Benchmark for CaZn5 (P6/mmm)

### Formation energy
| source | value | notes |
|---|---|---|
| experiment | -33 kcal/mol, or -0.239 eV/atom | formation enthalpy, hexagonal, 298 K |
| experiment | -138.1 kJ/mol, or -0.2386 eV/atom | formation enthalpy, ξ |
| LDA | -0.253 eV/atom | calculated |
| PBEsol | -0.231 eV/atom | calculated |
| PBE | -0.223 eV/atom | calculated |
| PET-MAD-S 1.6 (machine-learned potential) | -0.288 eV/atom | calculated |
| MACE-MPA-0 (machine-learned potential) | -0.231 eV/atom | calculated |
| PET-OMat-S (machine-learned potential) | -0.224 eV/atom | calculated |
| r2SCAN+rVV10 | -0.26 eV/atom | calculated |
| PBEsol+D3(BJ) | -0.235 eV/atom | calculated |
| SevenNet-l3i5 (machine-learned potential) | -0.238 eV/atom | calculated |
| SevenNet-0 (machine-learned potential) | -0.241 eV/atom | calculated |
| vdW-DF-cx | -0.258 eV/atom | calculated |
| optB88-vdW | -0.295 eV/atom | calculated |
| RPBE | -0.228 eV/atom | calculated |
| r2SCAN | -0.266 eV/atom | calculated |

### Melting point
| source | value | notes |
|---|---|---|
| experiment | 968 K | - |
| experiment | 680 °C, or 953 K | hexagonal |
| PBEsol | 974.1 K | calculated |

### Lattice constant c
| source | value | notes |
|---|---|---|
| experiment | 4.183 Å | - |
| experiment | 4.191 Å | CaZn5 type |
| experiment | 4.199 Å | CaCu5 type |
| PBE | 4.222 Å | calculated |
| PBEsol | 4.146 Å | calculated |

### Lattice constant a
| source | value | notes |
|---|---|---|
| experiment | 5.42 Å | hP6 |
| experiment | 5.416 Å | CaZn5 type |
| experiment | 5.4 Å | Zn5Ca type |
| experiment | 5.39 Å | D2d |
| PBE | 5.409 Å | calculated |
| PBEsol | 5.293 Å | calculated |